Computed values

We ran r2SCAN on trigonal niobium lead selenide (NbPb8Se) [P-3m1] and found that its mean atomic volume is 29.2 Å^3/atom. When orthorhombic barium cobalt oxide (BaCoO3) [Pnma] is calculated with a learned potential, on a structure that the potential relaxed and DFT didn't, the equilibrium volume V0 from ML force field relaxation only (no DFT relaxation) is 16.50 Å^3/atom, the energy of formation ΔEf from a machine-learned interatomic potential at the geometry optimized with that potential rather than DFT is -1.823 eV per atom and the ML-potential decomposition energy (negative if stable, structure relaxed by the potential and not by DFT) is 219 meV atom⁻¹. In the lab, BaCoO3 (P-6m2) shows a volume of 13.11 Å³/atom (diffraction). When rhombohedral sodium ytterbium tantalum oxide (NaYb3TaO6) [R-3c] (spin-unpolarized) is calculated with r2SCANh, the mean atomic volume is 12.9 Å^3/atom. When orthorhombic intermetallic CePt4Al4 [Cmme] is calculated with r2SCAN, the net spin moment is 0.00 μB/atom. We ran HSE06 on rhombohedral sodium hafnium fluoride (Na2HfF6) [R3] and found that its calculated VBM–CBM gap is 9.32 eV. We ran r2SCAN+U on monoclinic calcium cobalt oxide (CaCo4O8) [C2/m] and found that its calculated VBM–CBM gap is 1.47 eV. When rhombohedral rubidium bismuth oxide (RbBiO2) [R-3m] is calculated with r2SCAN+rVV10, the mean atomic volume is 18.3 Å^3/atom. We ran r2SCAN on trigonal BaPbTeO6 [P312] and found that its net spin moment is 0.00 μB/atom. We ran r2SCAN+rVV10 on monoclinic silver bismuth tin selenide (AgBiSn2Se4) [C2/m] and found that its density is 7.01 g/cm³, its decomposition energy (negative if stable) is 36 meV atom⁻¹ and its cohesive energy of the solid is 3.30 eV per atom. When orthorhombic rubidium chromium chloride (Rb2CrCl4) [Cmce] is calculated with r2SCAN+U, the density is 2.92 g/cm³ and the decomposition energy (negative if stable) is -20 meV atom⁻¹. Measurements on Rb2CrCl4 (phase not stated) find a density of 2.91 g/cm³. When monoclinic RbRuIF5 [P21/m] is calculated with r2SCAN+rVV10, the ΔHf is -2.09 eV per atom. We ran HSE06 on rhombohedral LiBi2O3(IO3) [R3] and found that its calculated minimum direct band gap is 3.68 eV. We ran PBE on MgZnS2 [P41212] and found that its calculated minimum direct band gap is 2.76 eV. When cubic Cs2GeF6 [Fm-3m] is calculated with HSE06, the ΔHf is -2.89 eV per atom. We ran r2SCAN+rVV10 on NaNi2S2 [I4/mmm] and found that its mean atomic volume is 16.0 Å^3/atom. When tetragonal intermetallic Pd5Ag2ZnSn2 [I4/m] is calculated with r2SCAN, the net spin moment is 0.00 μB/atom.